PET-OMAD-S (machine-learned potential) run on WTi2 (I4/mmm) finished: atomic volume = 16.0 Å^3/atom
SevenNet-l3i5 (machine-learned potential) run on RhPtCu6 (P-6m2), +2% biaxial strain in the (10-10) plane finished: atomic volume = 12.9 Å^3/atom
MACE-MPA-0+D3(BJ) (machine-learned potential) run on Al8P7As (Cm) finished: atomic volume = 20.4 Å^3/atom
PET-OMat-S (machine-learned potential) run on BiSb (R3m) finished: atomic volume = 34.3 Å^3/atom
MACE-MPA-0 (machine-learned potential) run on In4PAs3 (R3m), +2.4% strain applied along the [11-20] axis finished: atomic volume = 29.1 Å^3/atom
PET-OMat-S (machine-learned potential) run on alpha-Ga2O3 (R-3c), -2.4% biaxial strain in the (0001) plane finished: atomic volume = 9.8 Å^3/atom; vs lab value: unstrained Ga2O3 (C2/m): volume 10.44 Å³/atom (273 K, diffraction)
DFT (PBE) run on Hf3ZrO8 (P-4m2), -1% isotropic strain within the (100) plane finished: atomic volume = 11.2 Å^3/atom
DFT (PBEsol) run on MgZnO2 (Cm), -3% biaxial strain in the (001) plane finished: atomic volume = 11.5 Å^3/atom
SevenNet-0 (machine-learned potential) run on Ga5AlPSb5 (Cm) finished: atomic volume = 28.4 Å^3/atom
DFT-LDA run on Pd3Bi2AlCl2 (I-4m2) finished: atomic volume = 20.9 Å^3/atom
PET-MAD-S 1.6 (machine-learned potential) run on GaAlN2 (P3m1), -2% isotropic strain within the (0001) plane finished: atomic volume = 10.6 Å^3/atom
DFT (PBE) run on Tb3Co4In7 (C2/m) finished: atomic volume = 20.7 Å^3/atom
DFT (PBE) run on CoTiNi2Ge4 (Pm) finished: atomic volume = 14.8 Å^3/atom
DFT (PBEsol) run on Ag4FCl3 (P4/mmm), +0.5% isotropic strain within the (110) plane finished: atomic volume = 18.9 Å^3/atom
CHGNet 0.3.0 (machine-learned potential) run on WHf2SiO8 (P2) finished: atomic volume = 11.2 Å^3/atom
DFT (PBEsol) run on NiSi (P4/mmm) finished: atomic volume = 11.0 Å^3/atom; vs lab value: NiSi (Pnma): volume 12.15 Å³/atom (diffraction)